DFT results

At the TPSS level, a 2D form of HfTi$_{2}$Se$_{6}$ (uniaxial strain of +2.4% in the sheet plane, transverse to the shortest primitive vector) shows a work function of 5.25 eV. According to LDA, cubic lanthanum aluminate (biaxial ε$_{∥}$ = -0.8%, (001) plane) has a volume of 10.4 Å³ per atom. Experiment gives unstrained LaAlO3 (Pm-3m) a volume of 11.08 Å³/atom (diffraction). According to RPBE, rock-salt hafnium carbide has a density of states within about 0.2 eV of the Fermi level of 0.139 states/eV per atom. At the PBE level, rhombohedral ordered GaP$_{0.8}$As$_{0.2}$ [R3m] (+4.5% shear deformation between [0001] and [1$\bar{1}$00]) shows a calculated smallest direct gap of 1.031 eV. As measured, GaP0.8As0.2 (alloy, F-43m) has a smallest direct gap of 2.44 eV (polycrystal, 1e+17 carriers per cm³, 300 K, electroreflectance). At the LDA level, rhombohedral tungsten disulfide shows a volume of 17.2 Å³ per atom. In the lab, it shows a volume of 17.74 Å³/atom (diffraction). According to r²SCAN, monoclinic Hf$_{3}$SiO$_{8}$ [P2/m] (at p = 10 GPa) has a volume of 10.8 Å³ per atom. At the rigid-ion Morse (force field) level, Ruddlesden-Popper Sr2SnO4 [I4/mmm] (-0.5% biaxial strain in the (001) plane) shows a volume of 14.9 Å³ per atom. According to GFN1-xTB (tight binding), InGa2BN4 [P3m1] has a volume of 12.0 Å³ per atom. According to PBEsol, B4AlNSb4 [R3m] has a volume of 16.7 Å³ per atom. According to revPBE, monoclinic MoCrSi$_{2}$ [P2$_{1}$] (biaxial ε$_{∥}$ = -0.8%, (001) plane) (remark: doubtful) has a magnetic moment of 0.17 μB per atom. According to PBE+D3(BJ), monoclinic ordered Ta$_{1.5}$Nb$_{1.5}$Br$_{8}$ [Cm] (biaxial ε$_{∥}$ = -0.5%, (001) plane) has an energy relative to the unstrained cell of 0.581 meV/atom and a mean in-plane stress, positive in tension of -0.648 GPa. According to PBE, tetragonal SrZnPF [P4/nmm] has a hole mass (harmonic mean over directions) of 0.442 m_e.